Calculated properties

## NiFe (space group Cmmm)
MACE-MPA-0 (machine-learned potential) results
volume: 11.5 Å³ per atom
lab value: NiFe (P4/mmm): volume = 11.49 Å³/atom (diffraction)

## NaIn₂BiI₆ (space group R3)
r²SCAN results
formation energy: -0.83 eV per atom

## YPdGa₂Al₄ (space group P4/mmm)
MACE-MPA-0 (machine-learned potential) results
volume: 18.5 Å³ per atom

## Ti₂ZnN (space group R-3m)
GGA-PBEsol results
phonon-limited resistivity at 300 K: 35.2 μΩ cm

## TiSi₂C₃ (space group I-4m2)
MACE-MPA-0+D3(BJ) (machine-learned potential) results
lowest optical phonon at the zone centre (negative if imaginary): 164.6 cm⁻¹

## ordered Rb₀.₅K₀.₅BiF₄ (space group C2/m)
BEEF-vdW results
formation energy: -2.72 eV per atom

## C40 vanadium disilicide (space group P6₂22)
r²SCAN results
phonon-limited resistivity at 300 K: 50.5 μΩ cm
lab value: resistivity = 66.5 μΩ cm (bulk cast sputtering target)

## RbTlGeCl₅Br (space group Imm2)
GGA-PBEsol results
electron effective mass: 0.43 electron masses